First-principles data

* (301) Pd4Au5 surface [No. 139]: PET-MAD MLIP molecular adsorption energy of H2 (MLIP-relaxed structures) -0.31 eV
* Y3CoAl3 [Imm2]: r²SCAN rigidity modulus 40 GPa, Young's modulus E 101 GPa
* ZnAl4As4Se [No. 160], point defect Va(Se)×, selenium chemical potential at its upper limit: r²SCAN defect formation energy 3.9 eV
* CaLa8Sc7O24 [P-1], (021) surface: GGA-PBEsol γ_surf 1.1 J/m^2
* Li4Sn3O8 [No. 166]: DD-RSH-CAM with spin-orbit coupling computed smallest vertical gap relative to the band gap Eg, both from DD-RSH-CAM 0.00 eV
* Fe7PtN2 [Fm-3m]: r²SCAN V/N 11 Å^3/atom
* MgCdSi2P4 [I-4]: r²SCAN hydrogenic acceptor ionization energy EA 53.3 meV, effective Bohr radius of a hydrogenic acceptor 12.2 Å, hydrogenic donor binding energy 47.6 meV, orbit radius of a donor electron in the hydrogenic model 13.7 Å, ε_static (point-charge screening) 11.0
* CNSF5 [Pnma], (101) surface: r2SCAN+rVV10 γ_surf 0.1 J/m^2
* Cu7Cr8SnO32 [No. 2]: r2SCAN+U rigidity modulus 33 GPa, Young's modulus E 82 GPa
* Zn3V2O8 [No. 64]: DD-RSH-CAM with spin-orbit coupling computed smallest vertical gap relative to the band gap Eg, both from DD-RSH-CAM 0.12 eV
* orthorhombic GeS: optB86b-vdW V/N 21 Å^3/atom [lab value: volume = 20.54 Å³/atom (diffraction)]
* La3SbSe2 [No. 71]: r²SCAN theoretical density 6.26 g cm⁻³, decomposition energy ΔEd (compound minus competing phases) 8 meV/atom, cohesive energy (E_coh) 5.25 eV/atom, DOS at the Fermi level 0.50 per eV per atom
* Ba2Hf3O8 [No. 12], point defect Va(O)×: r²SCAN net magnetic moment of the vacancy supercell relative to the pristine supercell 0.00 μ_B
* RhSbS [No. 198]: HSE computed band-gap energy 1.5 eV
* Ti3NbC [C2/m], interstitial Ga: r²SCAN net cell magnetic moment change ΔM for one added Ga atom 0.00 μ_B
* (0001) Zr3TaSe8 surface [No. 164]: r2SCAN+D4 vacuum work function 5.1 eV